Cu by DFT (PBEsol) → elastic modulus C44 91.71 GPa, Poisson's ratio (Hill) 0.341, longitudinal wave velocity of the polycrystalline aggregate 5.111 km s⁻¹, transverse sound velocity vt of the polycrystalline aggregate 2.511 km s⁻¹, θD from elastic constants 373.4 K [measured: C44 = 75.4 GPa (at room temperature, by averaging published measurements, on single crystals), Poisson's ratio = 0.33 (polycrystal, cast), longitudinal speed of sound = 4660 m/s (sheet, grade M-1, acoustic wave velocities), transverse speed of sound = 2.26 km/s (293 K, isotropic solid), Debye temperature = 343 K (calorimetric, low temperature)]
VMo8 in I4/mmm by PET-OMAD-S (machine-learned potential) → elastic modulus C44 71.99 GPa, Poisson's ratio (Hill) 0.340, longitudinal wave velocity of the polycrystalline aggregate 6.083 km s⁻¹, transverse sound velocity vt of the polycrystalline aggregate 2.999 km s⁻¹, θD from elastic constants 405.9 K
WTiSi2C4 in P3m1, P3m1 order with 30% unlike pairs by PET-OMAD-S (machine-learned potential) → elastic modulus C44 42.57 GPa, ω_max(Γ) of the simulation cell 794.3 1/cm, energy relative to the P3m1 ordering with 20% unlike pairs 13.46 meV/atom, Poisson's ratio (Hill) 0.334, longitudinal wave velocity of the polycrystalline aggregate 7.098 km s⁻¹, transverse sound velocity vt of the polycrystalline aggregate 3.548 km s⁻¹
Al3VO7 (aluminum vanadium oxide) in R3m by PET-MAD-S 1.6 (machine-learned potential) → elastic modulus C44 73.36 GPa, Poisson's ratio (Hill) 0.312, longitudinal wave velocity of the polycrystalline aggregate 8.697 km s⁻¹, transverse sound velocity vt of the polycrystalline aggregate 4.545 km s⁻¹, θD from elastic constants 681.6 K
Ga6As5Sb in P3m1 by DFT (PBEsol) → elastic modulus C44 35.10 GPa, Poisson's ratio (Hill) 0.252, hardness (Vickers, empirical estimate) 5.817 GPa, longitudinal wave velocity of the polycrystalline aggregate 4.659 km s⁻¹, transverse sound velocity vt of the polycrystalline aggregate 2.683 km s⁻¹, θD from elastic constants 309.0 K
ZrMo3 in Fm-3m by DFT (r2SCAN) → elastic modulus C44 43.63 GPa, Poisson's ratio (Hill) 0.365, longitudinal wave velocity of the polycrystalline aggregate 5.643 km s⁻¹, transverse sound velocity vt of the polycrystalline aggregate 2.599 km s⁻¹, θD from elastic constants 340.2 K
Be4CdTe5 (beryllium cadmium telluride) in I-4m2 by GFN1-xTB (tight binding) → elastic modulus C44 45.09 GPa, Poisson's ratio (Hill) 0.272, longitudinal wave velocity of the polycrystalline aggregate 4.849 km s⁻¹, transverse sound velocity vt of the polycrystalline aggregate 2.716 km s⁻¹, θD from elastic constants 313.5 K
Fe5PtZnNi3 intermetallic in P4mm by PET-OMat-S (machine-learned potential) → elastic modulus C44 112.8 GPa, Poisson's ratio (Hill) 0.266, longitudinal wave velocity of the polycrystalline aggregate 5.192 km s⁻¹, transverse sound velocity vt of the polycrystalline aggregate 2.932 km s⁻¹, θD from elastic constants 422.7 K
Nb2RuTi3 intermetallic in P6_3/mmc by PET-OMat-S (machine-learned potential) → elastic modulus C44 63.51 GPa, Poisson's ratio (Hill) 0.301, longitudinal wave velocity of the polycrystalline aggregate 6.005 km s⁻¹, transverse sound velocity vt of the polycrystalline aggregate 3.201 km s⁻¹, θD from elastic constants 415.8 K
FeIr3 intermetallic in Pm-3m by DFT (r2SCAN) (remark: not the ground state; doubtful) → elastic modulus C44 290.5 GPa, Poisson's ratio (Hill) 0.224, longitudinal wave velocity of the polycrystalline aggregate 5.878 km s⁻¹, transverse sound velocity vt of the polycrystalline aggregate 3.506 km s⁻¹, θD from elastic constants 488.2 K
CsIF in I4/mmm by PET-MAD-S 1.6 (machine-learned potential) → elastic modulus C44 3.55 GPa, Poisson's ratio (Hill) 0.337, longitudinal wave velocity of the polycrystalline aggregate 2.457 km s⁻¹, transverse sound velocity vt of the polycrystalline aggregate 1.217 km s⁻¹, θD from elastic constants 125.1 K
RuCo3Ni in R3m by PET-OMat-S (machine-learned potential) → elastic modulus C44 92.09 GPa, Poisson's ratio (Hill) 0.276, longitudinal wave velocity of the polycrystalline aggregate 5.920 km s⁻¹, transverse sound velocity vt of the polycrystalline aggregate 3.291 km s⁻¹, θD from elastic constants 481.7 K
Ti4Cu3 in I4/mmm by MACE-MPA-0 (machine-learned potential) → elastic modulus C44 87.75 GPa, Poisson's ratio (Hill) 0.329, longitudinal wave velocity of the polycrystalline aggregate 5.783 km s⁻¹, transverse sound velocity vt of the polycrystalline aggregate 2.920 km s⁻¹, θD from elastic constants 396.5 K
Re3Pt12Cu intermetallic in P4/mmm by SevenNet-0 (machine-learned potential) → elastic modulus C44 61.58 GPa, Poisson's ratio (Hill) 0.417, longitudinal wave velocity of the polycrystalline aggregate 4.022 km s⁻¹, transverse sound velocity vt of the polycrystalline aggregate 1.515 km s⁻¹, θD from elastic constants 206.7 K
ScIr2Ga4 intermetallic in R-3m by MACE-MPA-0 (machine-learned potential) → elastic modulus C44 27.22 GPa, Poisson's ratio (Hill) 0.374, longitudinal wave velocity of the polycrystalline aggregate 4.127 km s⁻¹, transverse sound velocity vt of the polycrystalline aggregate 1.851 km s⁻¹, θD from elastic constants 244.2 K
Y2CoNi3Si4 (yttrium cobalt nickel silicide) in P-4m2 by PET-OMat-S (machine-learned potential) → elastic modulus C44 89.50 GPa, Poisson's ratio (Hill) 0.297, longitudinal wave velocity of the polycrystalline aggregate 6.150 km s⁻¹, transverse sound velocity vt of the polycrystalline aggregate 3.302 km s⁻¹, θD from elastic constants 447.5 K